* InGa2Al3Sb6 (P3m1), +2% biaxial strain in the (11-20) plane: r²SCAN volume 31.1 Å³/atom
* Ba3Au2Zn2As4 (P-3m1), +3% uniaxial strain along [1-100]: SevenNet-l3i5 (machine-learned potential) volume 27.3 Å³/atom
* anatase titanium dioxide (No. 141), -1% (100) biaxial strain: rigid-ion Morse (force field) energy relative to the unstrained cell 2.235 meV/atom, mean in-plane stress, positive in tension -3.217 GPa
* ScZrRuFe (No. 216): LAK density of states within about 0.2 eV of the Fermi level 0.465 states/eV per atom, mean Fermi velocity 5.903 10⁵ m/s
* ZrNi4Ag (No. 216), +1.2% (001) biaxial strain: r²SCAN resistivity at 300 K 12.9 μΩ cm
* Ti2IrSi2 (No. 71): AM05 formation energy -0.89 eV/atom
* Sn3Si2Ge (No. 44), ε_biax = -1.5% in the (001) plane, all other strains zero: GGA-PBEsol lowest optical phonon at the zone centre (negative if imaginary) 54.16 cm⁻¹
* LuCuSi (No. 186): HSEsol volume 16.9 Å³/atom [lab value: LuCuSi (P63/mmc): volume = 17.33 Å³/atom (diffraction)]
* NiAs-type BaO (P63/mmc): GGA-PBEsol static dielectric constant 26.3 [lab value: BaO (rocksalt, Fm-3m): static permittivity = 34]
* PdAuIn2 (Fm-3m), on the lattice of PdNiIn2: r²SCAN density of states within about 0.2 eV of the Fermi level 0.222 states/eV per atom, mean Fermi velocity 12.71 10⁵ m/s
* Ca3Mg3Zn2 (No. 189): HSE computed band gap 0.00 eV
* Ba2LaBiO6 (C2/m): LDA (remark: doubtful: it includes the strain energy of another functional's geometry) formation energy -2.69 eV/atom